Calculated properties

3R-InAgO$_{2}$, -0.5% biaxial strain in the (0001) plane by GGA-PBE → calculated E$_{g}$ 0.29 eV; vs measured: unstrained InAgO2 (α, delafossite, R-3m): band gap = 1.92 eV
B1 NaBr, +1% biaxial strain in the (111) plane by r²SCAN → calculated E$_{g}$ 4.94 eV; vs measured: unstrained NaBr (Fm-3m): band gap = 7.1 eV
alpha-GeTe [R3m], +1.5% biaxial strain in the (0001) plane, other dimensions held by PBE0@PBE → calculated E$_{g}$ 1.38 eV; vs measured: unstrained GeTe (R3m): optical gap = 0.5 eV
rutile GeO2 [P42/mnm], +1.5% biaxial strain in the (100) plane by r²SCAN → calculated E$_{g}$ 1.96 eV; vs measured: unstrained GeO2 (rutile, P42/mnm): band gap = 4.68 eV
MgTe [Cmc21] by GGA-PBEsol → calculated E$_{g}$ 2.38 eV; vs measured: MgTe (F-43m): band gap = 3.6 eV
trigonal AlCuAg [P3m1], on the lattice of PtCuAl by GGA-PBEsol → calculated E$_{g}$ 0.00 eV
wurtzite BeS [P6$_{3}$mc] by HSE → calculated E$_{g}$ 4.61 eV; vs measured: BeS (F-43m): band gap = 5.5 eV
trigonal Cd$_{2}$BaP$_{2}$ [P-3m1] by HSE06@PBE → calculated E$_{g}$ 1.50 eV; vs measured: band gap = 1.51 eV (extrapolated with Varshni's formula, for 0 K, by photoluminescence)
cubic BiLi$_{3}$ [Fm-3m] by HSE06@PBE → calculated E$_{g}$ 0.83 eV; vs measured: band gap = 0.7 eV (thermal gap)
rhombohedral ordered GeS$_{0.5}$Te$_{0.5}$ [R-3m] by r²SCAN (remark: doubtful: the gap is so narrow that the bands may be crossed or inverted) → calculated E$_{g}$ 0.11 eV
hexagonal RuTaNbC [P-6m2] by r²SCAN+SOC → calculated E$_{g}$ 0.00 eV
cubic AlP, +3% biaxial strain in the (001) plane by HSE06@PBE → calculated E$_{g}$ 1.96 eV; vs measured: unstrained AlP (F-43m): band gap = 2.42 eV (298 K)